Simulation summary

## Cd4Zn2S3Se3 (No. 156), P atom occupying a S lattice site (site 2 of 3), 1 of 9 replaced
r2SCAN results
unit cell dimension a: 4.107 Å
c-axis length: 20.60 Å
doped-site bond distance d_avg, averaged over the 4 nearest neighbours: 2.490 Å
ΔV_atom/V_atom: -0.075 %

## Ti4Nb3Al9 (No. 123)
r2SCAN results
unit cell dimension a: 5.617 Å
c-axis length: 8.195 Å
experiment: a = 5.607, c = 8.27 Å (X-ray diffraction)

## Pt3NiSi4 (No. 11), Cu atom occupying a Si lattice site (next to 1 Ni, 5 Pt and 2 Si), Cu doping level: 12.5%
r2SCAN results
unit cell dimension a: 5.443 Å
lattice parameter b: 3.459 Å
c-axis length: 12.04 Å
doped-site bond distance d_avg, averaged over the 8 nearest neighbours: 2.563 Å
ΔV_atom/V_atom: -0.852 %

## ordered GaAs0.4Sb0.6 (No. 160)
r2SCAN results
unit cell dimension a: 4.214 Å
c-axis length: 51.61 Å

## Cd2ZnTe3 (No. 119)
PBEsol results
unit cell dimension a: 4.478 Å
c-axis length: 19.20 Å

## SnBiSbSe4 (No. 160), As atom occupying a Se lattice site (next to 3 Bi and 3 Sb), 1 of 16 replaced
rev-vdW-DF2 results
unit cell dimension a: 4.131 Å
c-axis length: 39.10 Å
doped-site bond distance d_avg, averaged over the 6 nearest neighbours: 2.978 Å
ΔV_atom/V_atom: -1.699 %

## Cd4S3Se (Pmm2)
r2SCAN results
unit cell dimension a: 4.202 Å
lattice parameter b: 8.408 Å
c-axis length: 5.935 Å

## α-LiSiNO
PBEsol results
unit cell dimension a: 5.197 Å
lattice parameter b: 6.367 Å
c-axis length: 4.750 Å
experiment: a = 5.199, b = 6.389, c = 4.74 Å (on the paper's own axes)

## ScCu2InO4 (No. 164)
r2SCAN results
unit cell dimension a: 3.266 Å
c-axis length: 11.50 Å

## Ti3Nb3Al2C4 (No. 164)
PBE results
unit cell dimension a: 3.104 Å
c-axis length: 18.93 Å

## B1 LaSe, S atom occupying a Se lattice site, 1 of 16 replaced
PBE results
unit cell dimension a: 6.091 Å
doped-site bond distance d_avg, averaged over the 6 nearest neighbours: 2.967 Å
ΔV_atom/V_atom: -0.657 %

## Cu2SO4 (Fddd)
r2SCAN+D3(BJ) results
unit cell dimension a: 4.317 Å
lattice parameter b: 10.90 Å
c-axis length: 14.50 Å
ρ: 4.343 g/cm³
mean nearest-neighbor separation: 1.600 Å
mean interlayer d-spacing: 3.625 Å
experiment: a = 4.748 Å (diffraction, on the paper's own axes), density 3.605 g/cm³